{"formula": "In3Ga2P4As", "sg": "I-4m2", "xc": "HSE06", "calculated E_gap [eV]": 1.4}
{"formula": "ordered Cs2AgP0.5As0.5", "sg": "No. 38", "case": "(100) plane strained biaxially by -1.6%", "xc": "HSE06", "calculated E_gap [eV]": 1.6}
{"formula": "Sr2ZnO2Cl2", "sg": "No. 12", "xc": "rev-vdW-DF2", "calculated E_gap [eV]": 3.8, "lab value": "Sr2ZnO2Cl2 (I4/mmm): band gap 3.66 eV (powder, 295 K, diffuse reflectance)"}
{"formula": "Pb2Hg3S4Se", "sg": "No. 160", "xc": "TM", "calculated E_gap [eV]": 0.0}
{"formula": "TiCrNi6", "sg": "Pmm2", "xc": "HSE06", "calculated E_gap [eV]": 0.0}
{"formula": "Ga7AlSe8", "sg": "P3m1", "xc": "LDA", "calculated E_gap [eV]": 0.8}
{"formula": "GeSiO4", "sg": "Fdd2", "case": "+3% uniaxial strain along [001], other dimensions held", "xc": "HSE06", "calculated E_gap [eV]": 6.2}
{"formula": "W7Ge", "sg": "No. 139", "case": "fixed V7Ge cell", "xc": "PBEsol", "calculated E_gap [eV]": 0.0}
{"formula": "HfSn2SiO8", "sg": "No. 71", "xc": "CAM-B3LYP", "calculated E_gap [eV]": 7.3}
{"formula": "half-Heusler TiNiGe", "case": "+1.6% strain applied along the [111] axis", "xc": "HSEsol", "calculated E_gap [eV]": 0.8}
{"formula": "RuO4", "sg": "No. 15", "case": "+1.5% strain applied along the [100] axis", "xc": "PBEsol0", "calculated E_gap [eV]": 4.2}
{"formula": "B2AsBi", "sg": "No. 160", "case": "+2% [11-20] uniaxial strain, lateral dimensions fixed", "xc": "PBEsol", "calculated E_gap [eV]": 0.0}
{"formula": "Sc3O4Br", "sg": "No. 123", "case": "fixed Lu3O4Br cell", "xc": "HSE06", "calculated E_gap [eV]": 3.6}
{"formula": "Pb3ZrTi2O9", "sg": "No. 8", "xc": "r2SCAN", "calculated E_gap [eV]": 2.6}
{"formula": "Y3Sc2SiTe5", "sg": "C2/m", "case": "-1.6% biaxial strain in the (010) plane", "xc": "PBEsol", "calculated E_gap [eV]": 0.0}
{"formula": "ordered Cd0.25Hg0.25Zn0.5S", "sg": "No. 121", "case": "-2% strain applied along the [001] axis", "xc": "BLYP", "calculated E_gap [eV]": 1.0}
{"formula": "C8H16N2O8S2", "sg": "No. 2", "case": "3 GPa", "xc": "HSE06+D3", "calculated E_gap [eV]": 4.5}
{"formula": "Ag3SO4F", "sg": "P-43m", "xc": "DD-RSH-CAM", "calculated E_gap [eV]": 4.5}
{"formula": "CdZn6Se7", "sg": "No. 160", "case": "(0001) plane strained biaxially by -0.75%", "xc": "DD-RSH-CAM", "calculated E_gap [eV]": 2.2}
{"formula": "In4NSb3", "sg": "No. 160", "case": "4.5 GPa", "xc": "HSE06", "calculated E_gap [eV]": 0.0}
{"formula": "Zr2MnIr2NiAl2", "sg": "No. 115", "xc": "HSE06", "calculated E_gap [eV]": 0.0}
{"formula": "Sc2O3", "sg": "No. 12", "case": "[001]–[010] shear strain: +2.4%", "xc": "vdW-DF-cx", "calculated E_gap [eV]": 3.8, "lab value": "unstrained Sc2O3 (Ia-3): band gap 5.9 eV (single crystal)"}
{"formula": "C6H18B3Cl6N3Ge3", "sg": "No. 161", "case": "fixed C6H18B3Cl6N3Si3 cell", "xc": "r²SCAN+D3(BJ)", "calculated E_gap [eV]": 5.2}
{"formula": "C6H4ClNO2", "sg": "No. 1", "case": "2 GPa", "xc": "r²SCAN+D3(BJ)", "calculated E_gap [eV]": 3.2}
{"formula": "TiWAl10", "sg": "No. 149", "case": "(0001) plane strained biaxially by +0.5%", "xc": "SCAN+rVV10", "calculated E_gap [eV]": 0.0}
{"formula": "Ni2CoPb", "sg": "No. 216", "xc": "AM05", "calculated E_gap [eV]": 0.0}
{"formula": "Hf3Ru3GeSi2", "sg": "No. 189", "xc": "r²SCAN+SOC", "calculated E_gap [eV]": 0.0}
{"formula": "Ag5Ge", "sg": "No. 38", "xc": "rMS-RPBEl", "calculated E_gap [eV]": 0.0}
{"formula": "YHCl2", "sg": "P63/mmc", "xc": "r²SCAN+D3(BJ)", "calculated E_gap [eV]": 4.7}
{"formula": "CuAsO4", "sg": "No. 12", "xc": "HSE06+D3(BJ)", "calculated E_gap [eV]": 2.0}
{"formula": "KInP2S7", "sg": "No. 5", "case": "0.5 GPa", "xc": "r²SCANh", "calculated E_gap [eV]": 3.2}
{"formula": "ordered LaNiSn0.5Si0.5As", "sg": "No. 99", "case": "biaxially strained by +1% in the (001) plane, cell otherwise fixed", "xc": "HISS+SOC", "calculated E_gap [eV]": 0.0}